Computed values

[hybrid DFT (HSE06)] CuInCl₄ [#65], under an applied pressure of 6 GPa: calculated smallest direct gap = 1.846 eV
[r2SCAN+rVV10] ScInN2 [P4/mmm], at 3 GPa: volume = 12 Å³ per atom
[DFT (PBEsol)] HfSnSi2O8 [Pmmm], on the lattice of SnGeSi2O8: mean distance to the nearest neighbour = 1.825 Å, mean distance from the Hf site to its 6 nearest neighbours = 1.952 Å
[DFT (PBEsol)] MnZn₃ [#221] (remark: not the ground state): lowest optical phonon at the zone centre (negative if imaginary) = 153.9 cm⁻¹
[DFT (r2SCAN)] Zr2CN [R-3m], +2% biaxial strain in the (0001) plane: density of states within about 0.2 eV of the Fermi level = 0.246 states/eV per atom, mean Fermi velocity = 8.331 10⁵ m/s, energy relative to the unstrained cell = 15.68 meV/atom, mean in-plane stress, positive in tension = 9.880 GPa
[r2SCAN+rVV10] ZnPb₃O₄ [#99], ε_[100] = +0.5%, uniaxial: hole mass (harmonic mean over directions) = 1.530 m_e, energy relative to the unstrained cell = 0.031 meV/atom, uniaxial stress, positive in tension = 0.080 GPa
[DFT (PBE)] K2MoCl3Br3 [R3m]: lattice constant a = 7.326 Å, lattice constant c = 17.75 Å, density = 3.141 g/cm³, mean distance to the nearest neighbour = 2.719 Å, shortest distance from K to its first shell of neighbours = 3.613 Å, longest distance from K to its first shell of neighbours = 3.668 Å
[DFT (r2SCAN)] YSc₄InN₆ [#38], -2.4% biaxial strain parallel to (001): energy relative to the unstrained cell = 11.80 meV/atom, mean in-plane stress, positive in tension = -5.510 GPa
[MACE-MPA-0 (machine-learned potential)] MgGeCSe [#160]: formation energy = 0.3 eV per atom
[DFT (r2SCAN)] Y₂TaNbO₈ [#5]: volume = 12 Å³ per atom
[MACE-MPA-0+D3(BJ) (machine-learned potential)] Hf3TiO8 [C222]: volume = 13 Å³ per atom
[DFT (r2SCAN)] NaLiTa2O6 [R32] (remark: doubtful): electron effective mass = 0.61 electron masses
[DFT (PBE)] Sr₂SnZrO₆ [#38], under an applied pressure of 4 GPa: calculated band gap = 2.6 eV
[DFT (PBEsol)] WTiO4 [Cmmm], +2% biaxial strain in the (010) plane (remark: doubtful: it includes the strain energy of another functional's geometry): energy relative to the unstrained cell = 29.01 meV/atom
[DFT (PBEsol)] beta-HgS [F-43m]: density = 7.566 g/cm³, mean distance to the nearest neighbour = 2.550 Å, lattice constant a = 5.889 Å, mean distance from the S site to its 4 nearest neighbours = 2.550 Å; vs experiment: density 7.73 g/cm³ (cubic, black, 293 K), a = 5.85 Å (cF8)
[DFT (PBEsol)] MnP-type NiSi [Pnma], -3% biaxial strain in the (010) plane: lattice constant a = 4.929 Å, lattice constant b = 3.498 Å, lattice constant c = 5.341 Å, density = 6.259 g/cm³, mean distance to the nearest neighbour = 2.256 Å, shortest distance from Ni to its first shell of neighbours = 2.256 Å; vs experiment: NiSi (Pnma): a = 5.173, b = 3.338, c = 5.605 Å (diffraction, on the paper's own axes); unstrained NiSi (B31 (MnP type), Pnma): density 5.86 g/cm³
[DFT (LDA)] wurtzite CdSe: hole mass (harmonic mean over directions) = 0.141 m_e, shear modulus (Hill average) = 16.20 GPa, Young's modulus (Hill average) = 44.48 GPa, elastic constant C11 = 81.06 GPa, elastic constant C12 = 50.18 GPa; vs experiment: hole mass 0.6 m_e (density-of-states), shear modulus 15.3 GPa, Young's modulus 50 GPa, C11 74.9 GPa (wurtzite, single crystal, 298 K, adiabatic), C12 45.2 GPa
[PET-OMat-S (machine-learned potential)] AgCu₂Co [#187]: volume = 13 Å³ per atom
[PET-OMat-S (machine-learned potential)] cubic SrTiO₃ [#221], +1% biaxial strain parallel to (001): energy relative to the unstrained cell = 2.588 meV/atom, mean in-plane stress, positive in tension = 3.303 GPa
[hybrid DFT (HSE06)] HfZrSi₂O₈ [#6]: calculated band gap = 6.0 eV
[DFT (LDA)] CdSnGe2O7 [C2]: formation energy = -1.9 eV per atom
[DFT (PBEsol)] BaSr2Ti3O9 [Cmmm], +2% biaxial strain in the (001) plane: energy relative to the unstrained cell = 10.17 meV/atom, mean in-plane stress, positive in tension = 6.802 GPa
[SCAN] Ba₂TiTaO₆ [#123] (remark: doubtful): largest spin moment on one atom = 0.501 μB
[DFT (r2SCAN)] Ca₄Bi₂PN [#38]: density of states within about 0.2 eV of the Fermi level = 0.178 states/eV per atom